How well do first-principles methods describe GdRbS2 (R-3m)?

Lattice constant a. In the lab it is 4.097 Å (293 K, diffraction) and 4.098 Å (α-NaFeO2 type, X-ray diffraction). Calculations give 4.065 Å with DFT-PBEsol.

Volume. Experiment gives 27.92 Å³/atom (293 K, diffraction) and 27.71 Å³/atom (293 K, diffraction). Calculations give 28.38 Å³/atom with PET-OMat-S (machine-learned potential), 27.22 Å³/atom with PET-OMat-S+D3(BJ) (machine-learned potential), 28.14 Å³/atom with DFT-HSE06, 27.01 Å³/atom with DFT-PBEsol, 27.58 Å³/atom with r2SCAN+rVV10, 28.05 Å³/atom with DFT-r2SCAN and 28.38 Å³/atom with DFT-PBE.

Lattice constant c. In the lab it is 22.88 Å (α-NaFeO2 type, X-ray diffraction). Calculations give 22.65 Å with DFT-PBEsol.